vdW-DF-cx run on KCd2Zn2As3 [R-3m, rhombohedral] finished: energy of formation = -0.2 eV per atom
MS2 run on lead metaantimonate [P-31m, trigonal] finished: volume = 15 Å³ per atom [observed: volume 14.49 Å³/atom (diffraction)]
PET-OMat-S (machine-learned potential) run on L21 MnCo2Ge, -1.6% (001) biaxial strain finished: volume = 12 Å³ per atom
PET-OMat-S (machine-learned potential) run on MoMnFeAl [F-43m, cubic] finished: bulk modulus = 229 GPa
PBEsol run on LuPdAl [Pnma, orthorhombic] finished: density of states within about 0.4 eV of the Fermi level = 0.473 states/eV per atom
LDA run on Sc2InS [R-3m, rhombohedral], ε_[1-100] = -1.5%, uniaxial finished: density of states within about 0.2 eV of the Fermi level = 0.487 states/eV per atom, mean Fermi velocity = 4.047 10⁵ m/s, energy relative to the unstrained cell = 1.434 meV/atom, uniaxial stress, positive in tension = -1.607 GPa
SCAN+rVV10 run on MnPdSeS3 [Cm, monoclinic], ε_[010] = -0.8%, uniaxial finished: net moment = 0.5 μB per atom
MACE-MPA-0 (machine-learned potential) run on W4C3 [R-3m] finished: bulk modulus = 311 GPa
PBEsol run on Al2CsAgO4 [P-6m2] finished: volume = 13 Å³ per atom
HSE06 run on LuSiO [R-3m], +2.25% shear strain between [11-20] and [1-100] finished: mean distance to the nearest neighbour = 2.258 Å, shortest distance from O to its first shell of neighbours = 2.209 Å, longest distance from O to its first shell of neighbours = 2.261 Å
r2SCAN+rVV10 run on SrMnNiGe2 [F222, orthorhombic], F222 ordered phase finished: net moment = 0.7 μB per atom
HSE06 run on Lu2SnSe [R-3m] finished: energy of formation = -1.2 eV per atom
HSE03 run on MgSe2 [P63/mmc] finished: computed band gap = 0.0 eV
rVV10 run on C7H3IN4 [P21], at 1.5 GPa finished: lowest optical phonon at the zone centre (negative if imaginary) = 38.73 cm⁻¹
HSE06+D3(BJ) run on Ge4SSe6Te [P3m1, trigonal], in the Pt4SSe6Te lattice (remark: doubtful: it relaxed to a cell whose proportions differ from the given one's by over 8%) finished: density of states within about 0.4 eV of the Fermi level = 0.317 states/eV per atom
vdW-DF-C09 run on FeOI [P2/c, monoclinic] finished: net moment = 0.0 μB per atom
r2SCAN+D3(BJ) run on NbS2 [R-3m], +1.5% uniaxial strain along [1-100] finished: volume = 20 Å³ per atom
r²SCAN run on InAlS2 [R-3m] finished: density = 4.191 g/cm³, mean distance to the nearest neighbour = 2.619 Å, lattice constant a = 3.543 Å, lattice constant c = 22.51 Å, mean distance from the S site to its 3 nearest neighbours = 2.430 Å
r²SCAN run on MgIr2Sn2 [Pmmn, orthorhombic] finished: transverse speed of sound in a polycrystal = 2.276 km/s, elastic Debye temperature = 285.2 K
HISS run on CsRbCd2SbAs [P4mm, tetragonal] finished: computed band gap = 0.7 eV
HSE06+D3(BJ) run on PdSe2 [Pa-3] finished: energy of formation = -0.3 eV per atom
r²SCAN run on Ca2CuInO3S [P4/nmm, tetragonal] finished: mean electron mass = 0.27 electron masses
SevenNet-l3i5 (machine-learned potential) run on CaRhBr6 [R-3, rhombohedral] finished: energy of formation = -1.0 eV per atom
PET-OMAD-S (machine-learned potential) run on CuZnHgBSe4 [I-4], +1% uniaxial strain along [100] finished: volume = 21 Å³ per atom
PBEsol+SOC run on PuSi [F-43m] (remark: not the ground state) finished: density of states within about 0.2 eV of the Fermi level = 3.883 states/eV per atom, largest spin moment on one atom = 4.474 μB, largest orbital moment on one atom, in size = 2.838 μB, energy relative to the Pnma structure = 1280 meV/atom
MACE-MPA-0+D3(BJ) (machine-learned potential) run on Ge2Sn2S5Se3 [P3m1, trigonal], at 2 GPa finished: volume = 21 Å³ per atom
r²SCAN run on antiperovskite Sr3GeO [Pnma, orthorhombic], +2.4% [010] uniaxial strain, lateral dimensions fixed finished: mean distance to the nearest neighbour = 2.709 Å, shortest distance from Sr to its first shell of neighbours = 2.570 Å, longest distance from Sr to its first shell of neighbours = 2.629 Å
r²SCAN run on ZrGa2-type TiAl2, +1.5% (100) biaxial strain finished: lattice constant a = 3.876 Å, lattice constant b = 12.26 Å, lattice constant c = 4.050 Å, density = 3.515 g/cm³, mean distance to the nearest neighbour = 2.732 Å, shortest distance from Al to its first shell of neighbours = 2.712 Å [observed: TiAl2 (Cmmm): a = 3.959, b = 12.094, c = 4.032 Å (diffraction, on the paper's own axes); unstrained TiAl2 (I41/amd): density 3.512 g/cm³ (X-ray density)]
HISS run on A15 triniobium tin [Pm-3n, cubic], ε_[001] = +2.4%, uniaxial finished: computed band gap = 0.0 eV [observed: unstrained Nb3Sn (A15, Pm-3n): band gap 0 eV (a metal, no gap)]
PET-OMat-S (machine-learned potential) run on In3GaP4 [Amm2, orthorhombic] (remark: without LO-TO splitting) finished: top optical phonon = 324 cm⁻¹
r2SCAN+D3(BJ) run on CuH4WNTe4 [I-4] finished: hole mass (harmonic mean over directions) = 0.947 m_e
WC run on Fe2InSi [P4/mmm] finished: net moment = 0.3 μB per atom